With PBE, we obtain for Ga₃N₂P [P3m1, no. 156] a ΔE_f of -0.18 eV per atom.
With PBEsol, we obtain for ordered Cs₀.₅Na₀.₅NbO₃ [P4/mmm, no. 123] a computed minimum vertical band gap of 1.482 eV.
With PBEsol, we obtain for HfZrTi2O8 [Pmm2] (+2.4% uniaxial strain along [001]) a maximum distance from O to its first-shell neighbors of 2.203 Å and a mean transverse normal strain of -0.746 %.
Calculations on Ti2NbVSi8 [C222] with PET-MAD-S 1.6 (machine-learned potential) yield an atomic volume of 13.7 A^3/atom.
With PBEsol, we obtain for CoFe₂Ni [R3̄m, no. 166] an atomic volume of 10.7 A^3/atom.
Calculations on ReMoO6 [P4212] with MACE-MPA-0 (machine-learned potential) yield a lowest zone-centre optic mode frequency (negative when imaginary) of -164.1 cm^-1.
Experiment gives ClCu (γ, zincblende, F-43m) a density of 4.14 g/cm³. Calculations on NaCl-type ClCu with PBEsol yield a crystallographic density D_x of 5.263 g/cm³, an avg. NN distance r_NN of 2.500 Å, a unit-cell parameter a of 4.999 Å and a d_min(Cu–any atom) of 2.500 Å.
Calculations on cristobalite-like GeSe₂ [I4̄2d, no. 122] (uniaxially strained by -2.4% along [100]) with PBEsol yield an electron effective mass m* of 0.50 mₑ.
With r2SCAN, we obtain for AlLuO₆Sc₂ [R3, no. 146] an atomic volume of 11.3 A^3/atom.
As measured, B2W (P63/mmc) has a volume of 8.91 Å³/atom (diffraction). With PBE, we obtain for hP12-B₂W an atomic volume of 9.3 A^3/atom.
Calculations on tetragonal Si₂W [I4/mmm, no. 139] (+1% equibiaxial strain in (001)) with PBEsol yield a DOS within ~0.2 eV of E_F of 0.084 states/eV per atom, a total energy per atom referenced to zero strain of 4.224 meV/atom and a mean biaxial stress (tension positive) of 5.073 GPa.
Calculations on ordered Cd₀.₅Zn₀.₅O [R3̄m, no. 166] with PBE (remark: doubtful) yield a DOS within ~0.2 eV of E_F of 0.017 states/eV per atom.